Mn2La9I8 (space group P-3m1, trigonal) / PBE / cell volume per atom 32 A^3/atom
Mo2FeCsO8 (space group C2/m, monoclinic) / r²SCAN+U / cell volume per atom 19 A^3/atom
Mn3O5 (space group P-1, triclinic) / r²SCAN+U / cell volume per atom 10 A^3/atom
FeO2H (iron(III) oxide-hydroxide) (space group R-3m, rhombohedral) / r²SCAN / density ρ 4.16 g/cm^3 / cohesive energy (E_coh) 4.53 eV per atom [experiment: FeO2H (orthorhombic): density 4.26 g/cm³ (298 K)]
K3BAs2 (space group C2/c, monoclinic) / HSE06 / theoretical smallest direct band-gap energy Eg,dir 2.39 eV
NaPS3 (space group Cc, monoclinic) / G0W0@r²SCAN / lowest direct r2SCAN+G0W0 bandgap 4.61 eV / energy of the minimum direct gap above Eg in r²SCAN-based G₀W₀ 0.28 eV
Fe2(PO4)Cl (space group Fddd) / r²SCAN+U / net magnetization 0.0 μB per atom
GaCo2Ca2C (space group Immm, orthorhombic) / r²SCAN / density ρ 4.40 g/cm^3 / cohesive energy (E_coh) 4.20 eV per atom / density of states at the Fermi energy 0.58 per eV per atom
Ru2BaSi2 (space group I4/mmm, tetragonal) / r²SCAN / net magnetization 0.0 μB per atom
Co2As2O7 (space group C2/m) / r²SCAN+U / maximum local magnetic moment 2.57 Bohr magnetons / magnetization 0.00 T / ferromagnetic stabilization energy relative to the lowest competing magnetic order -2 meV per magnetic atom
B2 FeCo (space group Pm-3m) / PBE / net magnetization 2.3 μB per atom [experiment: saturation moment per atom 2.35 μB (CsCl type (B2), atomically ordered)]
Cs2RbKO4 (space group C2, monoclinic), gap: HSE06, wavelength: 589, thickness: 500 / r²SCAN with independent particles and HSE06's gap, at 589 nm / sub-direct-gap refractive index n(589 nm) 1.71 / refractive-index anisotropy Δn at 589 nm (when below the direct energy gap) 0.109
TiCa2O4 (2 1 1) surface (space group Fd-3m, cubic) / r²SCAN / E_surf 1.0 J/m2
monoclinic MnLi2O3 / PBE / cell volume per atom 8 A^3/atom [experiment: volume 8.24 Å³/atom (diffraction)]
SnPtGd (space group Pnma, orthorhombic) / r²SCAN (remark: the magnetic order is undecided) / maximum local magnetic moment 7.08 Bohr magnetons / magnetization 0.00 T / abs((N_↑ − N_↓)/(N_↑ + N_↓)) at EF 0.0 % / ferromagnetic stabilization energy relative to the lowest competing magnetic order -3 meV per magnetic atom
Mg2KPS (space group P3m1, trigonal) / r²SCAN / theoretical smallest direct band-gap energy Eg,dir 1.81 eV
Ni3OsO6 (space group R3) / r²SCAN+U / density ρ 7.59 g/cm^3 / decomposition energy ΔEd (compound minus competing phases) 41 meV/atom / density of states at the Fermi energy 0.24 per eV per atom
HfNaON (space group P21/m, monoclinic) / r²SCAN+rVV10 / cell volume per atom 12 A^3/atom
CrCoLi2O4 (space group Imma, orthorhombic) / r²SCANh / net magnetization 0.0 μB per atom
InZr6Sc3 (space group P21/m, monoclinic) / r²SCAN / net magnetization 0.0 μB per atom
YCaCs2Br6 (space group P-6m2, hexagonal) / HSE06 / theoretical smallest direct band-gap energy Eg,dir 1.45 eV
PtCo4P (space group P3m1, trigonal) / r²SCAN / maximum local magnetic moment 2.10 Bohr magnetons / magnetization 1.12 T / abs((N_↑ − N_↓)/(N_↑ + N_↓)) at EF 40 % / ferromagnetic stabilization energy relative to the lowest competing magnetic order 8 meV per magnetic atom
RuOF3 (space group Cmcm, orthorhombic) / r²SCAN+rVV10 / cell volume per atom 13 A^3/atom
SbAsBr5F3 (space group P-1, triclinic) / r²SCAN+D4 / net magnetization 0.0 μB per atom